Simulation summary

HfZrGa2 (space group C2) by vdW-DF2 => average DOS within approximately ±0.4 eV of the Fermi level 0.618 states/eV per atom
ordered LiTaSe0.5S1.5 (space group P3m1) by WC => electron effective mass m* 0.46 m_e
Ag2Nb (space group P6/mmm), strained +1.12% in shear between [0001] and [1-100] by LDA => average DOS within approximately ±0.2 eV of the Fermi level 0.307 states/eV per atom, average v_F 5.151 10⁵ m/s, strain energy per atom 0.273 meV atom⁻¹, shearing stress 0.478 GPa
Ni2PdPt2Co3 (space group Pmmm) by MACE-MPA-0 (machine-learned potential) => atomic volume 13 A^3/atom
Ga8Te5Se3 (space group Pm), Pm order with 19% unlike pairs by HSE06+D3 => mass density 5.199 g cm⁻³, average nearest-neighbor distance 2.515 Å, cell length a 6.849 Å, unit cell dimension b 3.962 Å, c 16.86 Å, interaxial angle β in the conventional cell 90.01 degrees
HgCuGe2P3As (space group P1) by BEEF-vdW (remark: doubtful: it includes the strain energy of another functional's geometry) => ΔH_f 0.1 eV per atom
Pt3Pd3V2 (space group Fmmm) by PBEsol+DMFT => calculated band gap 0.0 eV
ordered Y2Hf1.5Zr1.5O9 (space group Cm), at p = 2.5 GPa by BEEF-vdW => calculated minimum vertical band gap 3.036 eV
rhombohedral BFO (space group R3c) by PBEsol+DMFT => largest screened d-shell local moment in the paramagnetic phase 4.686 μB, largest instantaneous d-shell magnetic moment 4.715 μB
bismuth triselenide (Bi2Se3) (space group Pccn) by SevenNet-0 (machine-learned potential) => atomic volume 32 A^3/atom [experiment: Bi2Se3 (R-3m): volume 28.38 Å³/atom (diffraction)]
GaHf8N4 (space group I4/m) by GGA-PBEsol => ΔH_f -1.3 eV per atom
MnNi2InN (space group P4/mmm) by MACE-MPA-0 (machine-learned potential) => G_Hill 63.44 GPa, VRH-averaged elastic modulus E 166.5 GPa, elastic constant C11 217.7 GPa, elastic constant C12 115.5 GPa, elastic constant C13 97.63 GPa, elastic constant C33 280.5 GPa
Sn2NiMgO6 (space group R3) by r2SCAN+rVV10 => electron effective mass m* 0.29 m_e
HfPoSe4 (space group P2/m) by TASK => harmonic mean of the directional hole effective masses 0.453 m_e
RhTa (space group P21/m) by GGA-PBEsol => isotropic aggregate V_P 4.896 km/s, transverse elastic wave velocity in the polycrystal 2.367 km/s, Debye temperature from elastic wave velocities 317.4 K
Cu5Sn2S7 (space group C2) by CHGNet 0.3.0 (machine-learned potential) => atomic volume 20 A^3/atom [experiment: volume 19.59 Å³/atom (293 K, diffraction)]
Al2AgS4 (space group P-42m), +0.5% (001) biaxial strain by HISS => average DOS within approximately ±0.2 eV of the Fermi level 0.497 states/eV per atom, strain energy per atom 0.388 meV atom⁻¹, half-trace of the in-plane stress tensor (compression negative) 0.446 GPa
NbCdO3 (space group R-3) by r²SCAN (remark: doubtful: it includes the strain energy of another functional's geometry) => ΔH_f -2.2 eV per atom
Fe2Ru9Ag (space group P4/mmm) by rMS-RPBEl => calculated band gap 0.0 eV
InFe7N2 (space group Fm-3m), +1.5% (001) biaxial strain by GGA-PBEsol => mass density 8.163 g cm⁻³, average nearest-neighbor distance 2.042 Å, shortest In–X distance (X in the first shell) 2.667 Å, largest In–ligand distance in the first coordination shell 2.699 Å, lattice strain perpendicular to the (001) planes -0.922 %
Tl3RbCs2I6 (space group C2/m) by HSE => shortest Cs–X distance (X in the first shell) 3.835 Å, largest Cs–ligand distance in the first coordination shell 3.842 Å
HfCoCu2Se4 (space group I-42m) by PET-OMat-S (machine-learned potential) => bulk modulus B_0 66 GPa
Ag2Se (space group Pn-3m) by GGA-PBEsol => atomic volume 29 A^3/atom [experiment: Ag2Se (P212121): volume 19.80 Å³/atom (diffraction)]
zirconium dialuminide (ZrAl2) (space group P6222) by r²SCAN => ΔH_f -0.1 eV per atom [experiment: ZrAl2 (P63/mmc): formation enthalpy -147 kJ/mol (298.15 K, value recommended from a review of earlier thermodynamic measurements)]